How well do first-principles methods describe Bi4Te5 (P-3m1)?

Formation energy. Calculations give -0.24 eV/atom with HSE06+D3 and -0.251 eV/atom with r2SCAN+rVV10. Measurements give -149.2 kJ/mol, or -0.1718 eV/atom (formation enthalpy, powder, 298 K, EMF of concentration cells).